crystal; space group; case; functional; remark; result; expt.
cubic AlN (aluminum nitride); Fm-3m; -; PBEsol; -; compression modulus 265 GPa; bulk modulus = 295 GPa (powder, diamond anvil cell equation of state)
Ta2MoN3; P-6m2; -; PBEsol; -; "C33 758.4 GPa; C44 170.8 GPa; ħω_p (directional average) 4.006 eV; intraband plasma energy for polarisation parallel to the basal plane 4.344 eV; unscreened plasma frequency along c 3.225 eV; ρ_0λ averaged over transport directions 12.16 10⁻¹⁶ Ω m²"; -
SiGe5; I-4m2; at 1.5 GPa; Tersoff (force field); -; V/N 21.8 Å³ per atom; -
orthorhombic Sr2ZrPbO6; Pmm2; -; PBE; -; calculated minimum direct band gap 1.234 eV; -
monoclinic MgCd3Zn3O7; Cm; under uniaxial strain of -0.8% in the [001] direction; PBE; -; V/N 14.1 Å³ per atom; -
rhombohedral GaInAsSb; R3m; uniaxial strain ∥ [0001]: +4.5%, transverse dimensions constant; SevenNet-0 (machine-learned potential); without LO-TO splitting; ω_max(Γ) 182 1/cm; -
monoclinic GePb3C3Sn; Pm; +2% isotropic strain within the (100) plane; MACE-MPA-0 (machine-learned potential); -; V/N 21.7 Å³ per atom; -
orthorhombic Ag3AuCu2Sn2; Amm2; -1.5% isotropic strain within the (001) plane; PBEsol; doubtful; strain energy 2.226 meV per atom; -
TiHf; Pmm2; +2% uniaxial strain along [100]; optB88-vdW; -; D(E) averaged from about 0.2 eV below to about 0.2 eV above E_F 0.930 states/eV per atom; -
SiO2; P6222; -1% biaxial strain in the (0001) plane; non-SCC DFTB (tight binding); -; V/N 12.9 Å³ per atom; unstrained SiO2 (P6222): volume = 13.23 Å³/atom (diffraction)
monoclinic W3MoS2Te6; Pm; under uniaxial strain of -2.4% in the [100] direction; r2SCAN+D3(BJ); -; calculated bandgap energy 0.00 eV; -
orthorhombic ordered Cs0.75Rb0.25Cl; Cmmm; -; RPBE; -; m_e* 0.38 m₀; -
orthorhombic CaNb5VO16; Amm2; -; r²SCAN; -; highest spin magnetic moment among all atomic sites 0.000 μ_B; -
Cd2Zn2S3Se; P3m1; +0.5% biaxial strain in the (0001) plane; PBE; -; calculated bandgap energy 0.91 eV; -
orthorhombic InOBr (indium oxybromide); Pmmn; uniaxial strain ∥ [010]: +4.5%, transverse dimensions constant; LDA; -; calculated bandgap energy 1.67 eV; -
orthorhombic Ba3Al2Si2; Immm; +2% isotropic strain within the (010) plane; PBEsol; -; "unit cell dimension a 4.345 angstrom; cell length b 4.944 angstrom; cell parameter along the c axis 20.24 angstrom; ρ_calc 3.988 g/cm3; avg. NN distance r_NN 2.957 angstrom; minimum first-shell coordination distance d_min of Si 2.560 angstrom"; Ba3Al2Si2 (Immm): a = 4.204, b = 5.081, c = 19.57 Å (diffraction, on the paper's own axes)
ScAlN2; R-3m; -; PBEsol; -; static ε_r 31.4; -
tetragonal EuAu4Si2; P4_2/mmc; -; PBE+U; -; "unit cell dimension a 4.510 angstrom; cell parameter along the c axis 26.86 angstrom"; -
rhombohedral NaLiNb2O6; R3; -2% isotropic strain within the (0001) plane; PBEsol; -; "hole effective mass (harmonic mean over directions) 2.366 m₀; strain energy 6.674 meV per atom; mean in-plane stress σ_∥ (positive = tensile) -4.515 GPa"; -
anatase-type tin dioxide; -; under uniaxial strain of +3% in the [001] direction; PBE+D3; -; "strain energy 4.551 meV per atom; uniaxial normal stress (compression negative) 3.565 GPa"; -
monoclinic ordered W0.25Mo0.75O3; Pm; -; HSE06; -; calculated bandgap energy 2.55 eV; -
cubic Cr7AgO12; Im-3; -; PBE+U; -; highest spin magnetic moment among all atomic sites 3.040 μ_B; -
monoclinic Pd2Au3In2Si3; P2/m; -; PBEsol; -; V/N 17.5 Å³ per atom; -
Y4AlN5; I4/mmm; -; PBEsol; -; V/N 13.4 Å³ per atom; -